At the MACE-MPA-0 (machine-learned potential) level, Pt₂AuZn₃ in P4/mmm, no. 123 (under 3 GPa) shows a volume per atom of 15 Å^3/atom.

At the MACE-MPA-0 (machine-learned potential) level, ordered Sn₀.₅Ge₀.₅S₀.₅Te₀.₅ in R3m, no. 160 (+1.6% (0001) biaxial strain) shows a volume per atom of 28 Å^3/atom.

According to PET-OMat-S (machine-learned potential), Ga3AlN2P2 in Cmm2 has an enthalpy of formation of -0.4 eV per atom.

At the r2SCAN level, Hf₃WN₄ in Cmmm, no. 65 shows an enthalpy of formation of -1.4 eV per atom.

According to PBEsol, WTiSiGe3 in C2 has a min. optical phonon freq. at Γ (imag. as negative) of 109.2 cm⁻¹, an electron-phonon coupling strength λ of 0.543 and a mean free path of electrons at 300 K of 4.397 nm.

When unstrained CdSnAs2 (I-42d) is measured, the band gap is 0.26 eV. According to r2SCAN+rVV10, chalcopyrite cadmium tin arsenide ((100)-plane biaxial strain: -1.5%, cell clamped out of plane) (remark: doubtful: the gap is so narrow that the bands may be crossed or inverted) has a calculated bandgap of 0.1 eV.

According to GFN1-xTB (tight binding), fcc palladium (uniaxial strain ε = +3.6% along [110]) has a strain energy per atom of 0.238 meV per atom and a uniaxial normal stress (compression negative) of 1.165 GPa.

According to SevenNet-0 (machine-learned potential), VPd₂Au in P4/mmm, no. 123 (uniaxial strain ε = -1.5% along [100]) has a min. optical phonon freq. at Γ (imag. as negative) of 68.89 cm⁻¹.